DFT-r2SCAN predicts that AlZn<sub>4</sub>Pd<sub>5</sub> [P4/mmm, no. 123] has a density of states within about 0.2 eV of the Fermi energy of 0.313 states/eV per atom.

WC gives VMoF6 [R-3] (remark: doubtful: it includes the strain energy of another functional's geometry) a formation energy from the elements of -2.50 eV per atom.

DFT-HSE06 gives ordered Ba<sub>0.5</sub>Sr<sub>0.5</sub>LaNO [R3m, no. 160] (ordering with R3m symmetry, 10% of pairs unlike) a mass per unit volume of 6.009 g/cm3, an average nearest-neighbor distance of 2.503 Å, a lattice constant a of 3.768 Å and a unit-cell edge length c of 75.88 Å.

GW (G0W0@HSE06) predicts that ZnTl<sub>2</sub>F<sub>4</sub> [I4/mmm, no. 139] has a computed bandgap energy of 6.28 eV.

evGW0@r2SCAN predicts that Zr<sub>6</sub>Ag<sub>7</sub>F<sub>31</sub> [R-3, no. 148] (-0.5% axial strain in the [11-20] direction) has a computed min. direct gap of 6.298 eV.

DFT-HSE06 predicts that Ga<sub>4</sub>Au<sub>3</sub>NiCa<sub>2</sub> [P-4m2, no. 115] (remark: doubtful: it includes the strain energy of another functional's geometry) has a formation energy from the elements of -0.52 eV per atom.

MACE-MPA-0 (machine-learned potential) predicts that ordered Zn<sub>0.2</sub>Hg<sub>0.8</sub>Se<sub>0.4</sub>Te<sub>0.6</sub> [I-4m2, no. 119] ((001) biaxial strain, ε = -1%) has a mean atomic volume of 32.9 Å³/atom.

DFT-HSE06 predicts that Co<sub>6</sub>NbSi<sub>5</sub> [Cmmm, no. 65] (under an applied pressure of 6 GPa) has a density of states within about 0.4 eV of the Fermi energy of 0.298 states/eV per atom.

DFT-PBEsol predicts that Ta2S5 [Cmmm] has a mean atomic volume of 23.8 Å³/atom.

PET-MAD-S 1.6 (machine-learned potential) gives SnIn<sub>3</sub>Au<sub>8</sub> [R3m, no. 160] a mean atomic volume of 20.6 Å³/atom.

evGW0@r2SCAN predicts that CH4N2Se [P4/nmm] (at 0.5 GPa) has a computed bandgap energy of 6.77 eV.

PET-MAD-S 1.6+D3(BJ) (machine-learned potential) gives VAlO<sub>4</sub> [I4<sub>1</sub>/amd, no. 141] a shear modulus (VRH average) of 65.18 GPa, a Hill Young's modulus E<sub>H</sub> of 176.5 GPa, a C<sub>11</sub> of 326.2 GPa, a C<sub>12</sub> of 95.41 GPa, a C<sub>13</sub> of 183.4 GPa and a C<sub>33</sub> of 236.0 GPa.

optPBE-vdW predicts that YCa<sub>3</sub> [P4/mmm, no. 123] has a density of states within about 0.2 eV of the Fermi energy of 1.864 states/eV per atom, an avg. Fermi velocity v<sub>F</sub> of 1.656 10⁵ m/s and an energy relative to the P4/nmm phase of 55.39 meV/atom.

DFT-r2SCAN predicts that B2 TiPt [Pm-3m] (remark: doubtful: two programs disagree under PBEsol) has a spectral reflectance at 589 nm of 35.42 %, a refractive index at 589 nm of 1.578, a refractive index at 193 nm of 1.762 and a k (193 nm) of 1.946.

TM gives BaRuPtO6 [P-31c] (remark: doubtful: it includes the strain energy of another functional's geometry) a ΔE relative to the P312 configuration of -0.003 meV/atom.

DFT-r2SCAN predicts that W<sub>3</sub>NP [I4/mcm, no. 140] has a density of states within about 0.2 eV of the Fermi energy of 0.402 states/eV per atom.

DFT-r2SCAN predicts that Ti<sub>3</sub>V<sub>2</sub>Si<sub>4</sub> [P2<sub>1</sub>/c, no. 14] ((001) biaxial strain, ε = +0.75%) has a computed bandgap energy of 0.00 eV.

r2SCAN+D3(BJ) predicts that Bi<sub>2</sub>TeI [R-3m, no. 166] has a lattice constant a of 4.381 Å, a unit-cell edge length c of 55.27 Å, a mass per unit volume of 7.292 g/cm3, an average nearest-neighbor distance of 3.098 Å, a smallest first-neighbour distance of iodine of 3.277 Å and a maximum first-shell bond length around iodine of 3.277 Å. In the lab, Bi2TeI (R-3m) shows a = 4.38 Å (XRD).

M05-2X gives C4H5N2O3P [P21/c] (at 2 GPa) a computed min. direct gap of 6.790 eV.

OFR2 predicts that ordered In<sub>0.5</sub>Ga<sub>0.5</sub>As [Pmm2, no. 25] has a formation energy from the elements of 0.03 eV per atom.

PET-OMat-S (machine-learned potential) gives Ni<sub>4</sub>Co<sub>3</sub> [C2/m, no. 12] a formation energy from the elements of 0.00 eV per atom.

DFT-HSE06 gives BaGe3Te4 [Pm] a computed bandgap energy of 0.94 eV.

DFT-PBEsol gives Mn<sub>4</sub>Pd<sub>3</sub>Co<sub>2</sub> [C2/m, no. 12] a density of states within about 0.2 eV of the Fermi energy of 1.160 states/eV per atom, a near-E<sub>F</sub> spin polarization of 40.84 % and a highest spin moment of any atom of 3.305 μB.

DFT-HSE06 predicts that Ir<sub>3</sub>CrLa<sub>2</sub>P<sub>4</sub> [P-4m2, no. 115] (remark: doubtful: it includes the strain energy of another functional's geometry) has a formation energy from the elements of -1.19 eV per atom.